Crystal  Space group  Case  Method  Remark  Result  lab value
dipalladium silicide (Pd₂Si)  Immm  on the lattice of Cu2Si  r²SCAN  -  mean distance to the nearest neighbour 2.451 Å; mean distance from the Pd site to its 12 nearest neighbours 2.571 Å  -
α-Bi2SeO5  Aem2  -  SevenNet-l3i5+D3(BJ) (machine-learned potential)  -  formation energy -1.20 eV per atom  formation enthalpy = -902.5 kJ/mol, or -1.169 eV/atom (polycrystal, 298.15 K, solution calorimetry)
Ca₂MgPAs  Cmc2₁  -  PET-OMAD-S (machine-learned potential)  -  bulk modulus 47 GPa  -
GaAl₂B₂Sb₅  Imm2  -  LDA  doubtful: it includes the strain energy of another functional's geometry  formation energy 0.22 eV per atom  -
digallium tritelluride (Ga₂Te₃)  I4₁md  -  r2SCAN+D3(BJ)-ATM+SOC  -  computed band gap 1.11 eV  Ga2Te3 (F-43m): band gap = 1.1 eV (298 K)
Sr₂Sn  Fm3̄m  -  PET-MAD-S 1.6 (machine-learned potential)  -  longitudinal speed of sound in a polycrystal 3.397 km/s; transverse speed of sound in a polycrystal 2.011 km/s; elastic Debye temperature 189.1 K  -
ZrSnTi₂Te₈  C2/m  -  vdW-DF3-opt1  -  formation energy -0.57 eV per atom  -
ordered SnS₀.₅Se₁.₅  Pm  -  r2SCAN+D3(BJ)  -  density 5.496 g/cm³; mean distance to the nearest neighbour 2.650 Å; lattice constant a 6.173 Å; lattice constant b 3.784 Å; lattice constant c 6.549 Å; β of the conventional cell 90.04 °  -
VIr₂Zn  P4/mmm  -  HSE03  -  computed band gap 0.00 eV  -
CsRbSn₂O₃  R3̄m  -  r2SCAN-L  -  computed band gap 1.30 eV  -
L12 CrPt3  Pm-3m  -  GGA-PBEsol  -  density of states within about 0.2 eV of the Fermi level 1.181 states/eV per atom; spin polarisation near the Fermi level 58.36 %; largest spin moment on one atom 2.686 μB  ordered moment = 2.88 μB (for Cr, polarized neutron diffraction)
lead hafnium oxide (PbHfO₃)  R3m  -  r²SCAN  without LO-TO splitting  highest zone-center phonon frequency 572 cm⁻¹  -